Computed values

When As3Se2S in P-3m1 is calculated with GGA-PBEsol, the formation energy from the elements is 0.08 eV per atom.

We ran PW91 on Hg3Mg2Te5 in #44 and found that its CBM effective mass is 0.05 m_0.

When SnYZn in #74 (fixed YZnPb cell) is calculated with r²SCAN, the average DOS within approximately ±0.2 eV of the Fermi level is 0.650 states/eV per atom.

In experiments on unstrained ZrTiO4 (alloy, Pbcn), the band gap is 3.65 eV (diffuse reflectance at room temperature). We ran GGA-PBEsol on ZrTiO4 (zirconium titanate) in #12 (under biaxial strain of +1.5% in the (010) plane, other dimensions fixed) and found that its theoretical band-gap energy is 3.31 eV.

We ran HSE03 on S3SeVW in #156 (+2% strain applied along the [11-20] axis) and found that its largest single-site spin moment (m_max) is 1.011 Bohr magnetons.

We ran PBE+D3(BJ) on 1T-PtSe2 in P-3m1 and found that its lowest zone-center optical phonon frequency (negative if imaginary) is 160.0 cm^-1.

When HgSb2Si in #160 is calculated with GGA-PBE, the formation energy from the elements is 0.22 eV per atom.

In the lab, BaFSbZn (P4/nmm) shows a volume of 24.08 Å³/atom (293 K, diffraction). When BaFSbZn in #129 is calculated with GGA-PBE, the average volume per atom is 24.7 Å3/atom.

We ran GGA-PBE on CHf4N4Ti in #160 (-3% isotropic strain within the (0001) plane) and found that its average DOS within approximately ±0.2 eV of the Fermi level is 0.288 states/eV per atom.

When BaMgS2 in #166 (fixed SrMgS2 cell) is calculated with HSE06@PBE, the theoretical minimum direct band gap is 3.463 eV.

We ran HSE06 on CaO9Pb2Zr3 in #99 (-0.5% isotropic strain within the (001) plane) and found that its theoretical band-gap energy is 3.71 eV.

Experiment gives Si (cubic, Fd-3m) a transverse speed of sound of 5.3 km/s. Experiment gives Si (phase not stated) a Debye temperature of 645 K (listed as high-temperature value). When open-framework elemental silicon (Si24) is calculated with GGA-PBEsol, the polycrystalline transverse sound velocity is 4.638 km/s and the θD from the mean sound velocity is 551.3 K.

We ran rev-vdW-DF2 on BiS3Sb in #71 (P = 6 GPa) and found that its average volume per atom is 22.2 Å3/atom.

We ran PBE+D3 on AsBInSb in #25 (+1% isotropic strain within the (001) plane) and found that its average DOS within approximately ±0.2 eV of the Fermi level is 0.383 states/eV per atom and its mean Fermi speed is 6.895 10⁵ m/s.

Experiment gives unstrained BaTiO3 (P4mm) a highest zone-centre phonon of 515 cm⁻¹ (single crystal, Raman). When cubic barium metatitanate (under biaxial strain of +2% in the (001) plane, other dimensions fixed) is calculated with PET-OMat-S (machine-learned potential) (remark: without LO-TO splitting), the highest Γ-point phonon frequency is 439 cm^-1.

We ran r²SCAN on an atomically thin sheet of MoO6W (remark: doubtful) and found that its ionization energy is 8.26 eV.

When B6N5P in #155 is calculated with GFN1-xTB (tight binding), the CBM effective mass is 1.45 m_0.

We ran r²SCAN on MgO7Zn6 in #12 (-2.4% strain applied along the [010] axis) and found that its CBM effective mass is 0.24 m_0.

We ran GGA-PBE on AsNb4P3 in #5 (+1.5% isotropic strain within the (001) plane) (remark: doubtful) and found that its average DOS within approximately ±0.2 eV of the Fermi level is 0.137 states/eV per atom.

We ran rVV10 on ε-molybdic anhydride (-0.8% strain applied along the [010] axis) and found that its lowest zone-center optical phonon frequency (negative if imaginary) is 90.60 cm^-1.

In the lab, RbZnF3 (Pm-3m) shows a refractive index of 1.508 (powder, at 589 nm, grain immersion). When cubic perovskite rubidium trifluorozincate is calculated with r2SCAN+D4, the lowest zone-center optical phonon frequency (negative if imaginary) is 125.9 cm^-1, the mean electronic dielectric constant ε∞ is 2.400, the static refractive index n(0) averaged over directions is 1.549 and the extraordinary minus ordinary refractive index is 0.000.

When AlGa5In2P8 in #156 (+3% strain applied along the [1-100] axis) is calculated with HSE06@PBE, the theoretical minimum direct band gap is 1.191 eV.

We ran GGA-PBEsol on an atomically thin sheet of SeSnTe (fixed MoSeTe cell) and found that its ⟨dNN⟩ is 2.961 angstrom, its separation of the outermost nuclei along the surface normal is 5.002 angstrom and its Sn-site bond length averaged over the 6 nearest neighbours is 3.065 angstrom.

In the lab, AgMg (Pm-3m) shows a bulk modulus of 68.6 GPa (beta', single crystal, 77 K, from single-crystal elastic constants). We ran SCAN on B2 AgMg and found that its bulk elastic modulus is 78 GPa.

We ran GGA-PBE on YAl4N5 in R-3m and found that its mh* (harmonic average over directions) is 0.445 m_0.

When Pb3Si in #156 is calculated with GGA-PBEsol (remark: without LO-TO splitting), the highest Γ-point phonon frequency is 256 cm^-1.

When Hf3Si3N8 in Pm is calculated with WC, the average volume per atom is 13.4 Å3/atom.

We ran GGA-PBEsol on MoO12W3 in #107 (-2.4% strain applied along the [110] axis) (remark: doubtful) and found that its mh* (harmonic average over directions) is 1.617 m_0.

We ran PBE+U on AuBa4MnO6 in #63 and found that its net spin moment is 0.33 Bohr magnetons per atom.

When Al3AsP2 in #156 is calculated with r2SCAN+D3(BJ)-ATM, the average volume per atom is 21.1 Å3/atom.

When zinc-blende cadmium(II) selenide in #216 (shear strain of +2.25% between the [001] and [110] directions) is calculated with TPSS, the strain energy is 0.997 meV/atom and the shear component of the stress tensor is 0.479 GPa.

We ran AM05 on tetragonal caesium superoxide and found that its average DOS within approximately ±0.2 eV of the Fermi level is 2.303 states/eV per atom and its mean Fermi speed is 0.928 10⁵ m/s.